First-principles data

Hg3Zr2Ge2Te2 in I4/mmm by DFT (r2SCAN) => calculated E_gap 0.00 eV
CaTlBr3 in Pnma by hybrid DFT (HSE06) => calculated E_gap 3.89 eV
PtO2H in Pmn2_1 by hybrid DFT (HSE06) => calculated E_gap 1.70 eV
Si3P2H6 in I2_13 by DD-r2SCANH => calculated E_gap 6.58 eV
NiCs4OF4 in P4/nmm by r2SCAN+U => calculated E_gap 2.33 eV
ThSnS3 in Pnma by r2SCAN+rVV10 => calculated E_gap 2.13 eV
CaLiAs in Pnma by hybrid DFT (HSE06) => calculated E_gap 1.83 eV
Al4Pt4Y in P4/nmm by DFT (r2SCAN) => calculated E_gap 0.00 eV
Pd2KO3 in R-3m by HSE06+D3 => calculated E_gap 2.02 eV
Bi2Te3 in C2/m by hybrid DFT (HSE06) => calculated E_gap 0.53 eV; vs measured: Bi2Te3 (rhombohedral tetradymite, R-3m): band gap = 0.15 eV (spectroscopy)
NaKSO4 in P31c by hybrid DFT (HSE06) => calculated E_gap 6.52 eV
KBF2O2H2 in P2_12_12_1 by an optimally tuned hybrid => calculated E_gap 11.17 eV
PbSb2O6-type SrSb2O6 by evGW0 => calculated E_gap 5.78 eV; vs measured: band gap = 5.0 eV (powder, optical)
AlMnNd3S7 in P6_3 by DFT (r2SCAN) (remark: 4f levels left out) => calculated E_gap 1.92 eV
MnNaF4 in I4_1md by hybrid DFT (HSE06) => calculated E_gap 4.37 eV
ScZnCsS3 in Cmcm, start: HSE06 by GW (G0W0 from HSE06) => calculated E_gap 4.07 eV
PdHgRb2Cl6 in I4/mmm by HSEsol => calculated E_gap 2.47 eV
TlSe-type InTlS2 in I4/mcm by DD-r2SCANH with spin-orbit coupling => calculated E_gap 1.56 eV; vs measured: InTlS2 (monoclinic layered, C2/c): band gap = 2.23 eV (300 K, optical measurements)
B2O3 in Cc by TASK => calculated E_gap 7.70 eV; vs measured: B2O3 (α, hexagonal, P3121): band gap = 9.0 eV
KBePO4 in P63 by hybrid DFT (HSE06) => calculated E_gap 7.39 eV
BaMo2O11Se2 in Cmc2_1 by an optimally tuned hybrid with spin-orbit coupling => calculated E_gap 4.78 eV
FeZn3Se4 in P-4m2 by hybrid DFT (HSE06) => calculated E_gap 2.46 eV
Al3PdIr2Sc3 in P-62m by DFT (r2SCAN) => calculated E_gap 0.00 eV
MnOF in C2/m by r2SCAN+U => calculated E_gap 1.51 eV